Computed values

- PtNiAl2 (space group Pmn2_1), +1% biaxial strain in the (100) plane: DFT (PBE) largest Pt–ligand distance in the first coordination shell 2.817 Å, ε⊥ (normal to the (100) plane) -0.891 %
- AgAu3 (space group Pm-3m), on the lattice of CuAu3: r2SCAN meta-GGA (remark: doubtful) mean density of states in a window of roughly ±0.2 eV centred on EF 0.239 states/eV per atom
- Ta3Ge4Si2 (space group C222), +2% uniaxial strain along [001]: DFT (PBEsol) volume per atom 15.5 Å³ per atom
- ordered In0.75Al0.25As (space group Cm), Cm order with 46% unlike pairs: HSEsol theoretical bandgap energy 0.63 eV
- CoNi2Cu (space group P2/m), -2.4% biaxial strain in the (010) plane: EAM (force field) E(ε) − E(0) 13.67 meV atom⁻¹, half-trace of the in-plane stress tensor (compression negative) -8.344 GPa
- SnGe2Si3N8 (space group C2), -2% biaxial strain in the (001) plane: DFT (PBEsol) me* 0.35 mₑ
- ordered MoS1.5Se0.5, atomically thin sheet, +1% biaxial strain in its plane: DFT (PBEsol) (remark: doubtful) hole eff. mass (directional harmonic avg.) 3.334 mₑ
- NiVAs2 (space group Pmn2_1), -0.8% uniaxial strain along [100]: DFT (PBEsol) mean density of states in a window of roughly ±0.2 eV centred on EF 0.707 states/eV per atom, spin polarization near EF -22.65 %, largest atomic spin magnetic moment 0.648 μ_B, E(ε) − E(0) 0.311 meV atom⁻¹, stress along the uniaxial loading direction (positive for tension) -0.763 GPa
- MgSn5O6 (space group Cm), at 10 GPa: r²SCAN+D3(BJ) cell length a 9.926 Å, cell length b 5.225 Å, c-axis length 6.750 Å, density 6.841 g/cc, mean nearest-neighbour distance 2.078 Å
- Ta2WCN2 (space group Amm2), +0.8% biaxial strain in the (100) plane: r2SCAN meta-GGA theoretical bandgap energy 0.00 eV
- Sr2Pd5Cd5 (space group P-6m2): SCAN (remark: doubtful: it includes the strain energy of another functional's geometry) enthalpy of formation -0.44 eV atom⁻¹
- HfSiC2 (space group P6_3mc): DFT (PBEsol) me* 0.31 mₑ
- CaCO3 (space group Pnma), +1% uniaxial strain along [001]: DFT (PBE) me* 1.39 mₑ
- SbBN2 (space group P3m1): LAK mean density of states in a window of roughly ±0.2 eV centred on EF 0.215 states/eV per atom, mean carrier speed at the Fermi energy 4.655 10⁵ m/s
- Ag3Fe (space group Fm-3m): r2SCAN meta-GGA volume per atom 16.3 Å³ per atom
- CdGeAs2 (space group Aem2): r2SCAN meta-GGA cell length a 8.429 Å, cell length b 8.383 Å, c-axis length 11.56 Å, density 5.448 g/cc, mean nearest-neighbour distance 2.469 Å, minimum first-shell coordination distance d_min of Cd 2.597 Å; vs measured: CdGeAs2 (chalcopyrite, I-42d): density 5.612 g/cm³ (298 K, X-ray)
- Pb2SSe (space group R-3m): r2SCAN meta-GGA volume per atom 28.0 Å³ per atom
- Re2AlB2 (space group Cmmm), on the lattice of Mn2AlB2: r2SCAN meta-GGA mean density of states in a window of roughly ±0.2 eV centred on EF 0.237 states/eV per atom
- AuInBr4 (space group R-3m): DFT-LDA (remark: doubtful: it includes the strain energy of another functional's geometry) enthalpy of formation -0.66 eV atom⁻¹
- LaFeS3 (space group Pm-3m): DFT (PBE) volume per atom 19.3 Å³ per atom
- PtPdAu2 (space group P2/m), -0.75% uniaxial strain along [100]: DFT-LDA (remark: doubtful: the average over energy may be far from the value at the Fermi level itself, and can even change the other way) mean density of states in a window of roughly ±0.4 eV centred on EF 0.623 states/eV per atom
- Mg4SSeTe2 (space group P-42m), -1% biaxial strain in the (001) plane: DFT (PBEsol) ε⊥ (normal to the (001) plane) 1.461 %
- MoSSe (space group P6_3mc): PBE+D3(BJ) cell length a 3.212 Å, c-axis length 12.37 Å, density 6.221 g/cc, mean nearest-neighbour distance 2.444 Å, minimum first-shell coordination distance d_min of Mo 2.403 Å, largest Mo–ligand distance in the first coordination shell 2.525 Å
- BrF3 (space group Cmc2_1): r²SCAN+D3(BJ) theoretical bandgap energy 2.63 eV
- ordered Ru3Ge0.5Sn0.5 (space group R-3m): LAK mean density of states in a window of roughly ±0.2 eV centred on EF 0.586 states/eV per atom, spin polarization near EF 14.64 %, largest atomic spin magnetic moment 1.150 μ_B
- W2MoN3 (space group P3m1), +2% biaxial strain in the (0001) plane: rVV10 (remark: doubtful) E(ε) − E(0) 10.24 meV atom⁻¹
- SnGe2Te3 (space group Cm): DFT (PBE) theoretical bandgap energy 0.40 eV
- SC16 GaAs (space group Pa-3): PET-MAD-S 1.6 (machine-learned potential) volume per atom 21.1 Å³ per atom; vs measured: GaAs (F-43m): volume 22.59 Å³/atom (diffraction)
- tetragonal perovskite SrHfO3: HSE06@PBE theoretical bandgap energy 5.84 eV; vs measured: SrHfO3 (cubic perovskite, Pm-3m): band gap 6.1 eV
- TiAgAl2 (space group P4/mmm), at 6 GPa: DFT (PBE) volume per atom 15.5 Å³ per atom
- KAu3O2 (space group P-3m1), on the lattice of RbAu3O2: HSE06@PBE theoretical minimum direct band gap 2.723 eV
- chalcopyrite LiInS2: PET-OMat-S+D3(BJ) (machine-learned potential) lowest optical phonon frequency at Γ (imaginary shown as negative) 83.59 cm⁻¹